As measured, MgSe (Fm-3m) has a formation enthalpy of -272 kJ/mol, or -1.41 eV/atom (NaCl type (B1), 298 K).
Q: What does WC give for rock-salt MgSe?
A: The formation energy from the elements is -1.3 eV per atom.

In experiments on Au (Fm-3m), the volume is 16.88 Å³/atom (293 K, diffraction).
Q: What does RPBE+D3 give for face-centered cubic Au?
A: The cell volume per atom is 18 Å3/atom.

Task: estimate the MACE-MPA-0 (machine-learned potential) result for ScPb₂SbO₆ (space group P4/mmm).
Answer: formation energy from the elements -2.0 eV per atom

Q: What does CHGNet 0.3.0 (machine-learned potential) give for SnSi₇ (space group Amm2) (biaxial ε∥ = +1%, (001) plane) (remark: without LO-TO splitting)?
A: The top zone-centre optical mode is 363 1/cm.

Task: estimate the PBE+D3(BJ) result for PtSSe (space group C2/m) (remark: doubtful).
Answer: density of states within about 0.2 eV of the Fermi energy 0.145 states/eV per atom

Q: What does r²SCAN give for K₆MnO₄ (space group P6₃mc) (alternating spin-up and spin-down (0001) planes)?
A: The net magnetization is 0.0 μB per atom.

Task: estimate the GW (G0W0@PBE) result for BeZnS₂ (space group P3m1) (biaxial ε∥ = +3%, (0001) plane).
Answer: computed Eg^dir 4.347 eV

In experiments on CuCl (F-43m), the volume is 19.90 Å³/atom (diffraction).
Q: What does PBEsol+D3(BJ) give for zinc-blende CuCl (space group F-43m) (started as R3m)?
A: The cell volume per atom is 18 Å3/atom.

Task: estimate the DFT-LDA result for TiHf₂Si₆ (space group C222).
Answer: formation energy from the elements -0.6 eV per atom

Task: estimate the DFT-LDA result for arsenopyrite (FeAsS) (remark: doubtful).
Answer: reciprocal of the direction-averaged inverse hole effective mass 1.675 m₀

Q: What does GGA-PBEsol give for K₆BiSbO₈ (space group P2)?
A: The cell volume per atom is 17 Å3/atom.

Task: estimate the PET-OMat-S (machine-learned potential) result for TaTi2RuSi4 (space group Pmmm).
Answer: formation energy from the elements -0.4 eV per atom

Task: estimate the CHGNet 0.3.0 (machine-learned potential) result for VRuO4 (space group Cmmm) (+2% biaxial strain in the (001) plane) (remark: doubtful: it relaxed to a cell whose proportions differ from the given one's by over 8%).
Answer: cell volume per atom 11 Å3/atom

In the lab, unstrained ZnSe0.5Te0.5 (alloy, F-43m) shows a band gap of 2.3 eV.
Q: What does GGA-PBEsol give for Zn₂SeTe (space group R3m) (+2% strain applied along the [0001] axis)?
A: The computed Eg is 0.4 eV.

Task: estimate the GGA-PBE result for SnGeS₂ (space group R3m).
Answer: softest optical mode frequency at q = 0 (negative if unstable) 59.63 1/cm

Q: What does GGA-PBEsol give for Ca₃Ag₃AsP₂ (space group P6̄2m) (P6̄2m configuration, 67% heteroatomic pairs)?
A: The cell volume per atom is 20 Å3/atom.

Q: What does GGA-PBE give for Ta2NbMoCo8 (space group P3m1) (-0.8% uniaxial strain along [0001])?
A: The cell volume per atom is 13 Å3/atom.

Task: estimate the SevenNet-0 (machine-learned potential) result for double perovskite Ba₂NiMoO₆ (remark: not the ground state; without LO-TO splitting).
Answer: top zone-centre optical mode 749 1/cm

Q: What does GGA-PBEsol give for BaPbTi₂O₆ (space group P4/mmm) (biaxial ε∥ = +2%, (110) plane)?
A: The cell volume per atom is 13 Å3/atom.

In the lab, LaB6 (Pm-3m) shows a volume of 10.26 Å³/atom (diffraction).
Q: What does PET-OMat-S (machine-learned potential) give for LaB6 (space group Pm-3m)?
A: The cell volume per atom is 10 Å3/atom.

Experimentally, MnPt3 (Pm-3m) has an ordered moment of 3.64 μB (Cu3Au type, for Mn).
Q: What does GGA-PBE give for L12 MnPt₃ (space group Pm3̄m)?
A: The density of states within about 0.2 eV of the Fermi energy is 0.818 states/eV per atom, the avg. Fermi velocity vF is 4.078 10⁵ m/s, the near-EF spin polarization is 23.22 % and the maximum site-projected spin moment is 3.811 μ_B.

Task: estimate the PW91 result for MnFePtNi₅ (space group Immm) (remark: doubtful: it includes the strain energy of another functional's geometry).
Answer: total energy with respect to the Amm2-ordered phase 0.081 meV/atom

Q: What does rigid-ion Morse (force field) give for Ba₂SnTiO₆ (space group P4/mmm)?
A: The cell volume per atom is 13 Å3/atom.

Q: What does DFT-LDA give for ScGaN₂ (space group R3̄m) (at the lattice parameters of ScInN₂)?
A: The computed Eg is 1.4 eV.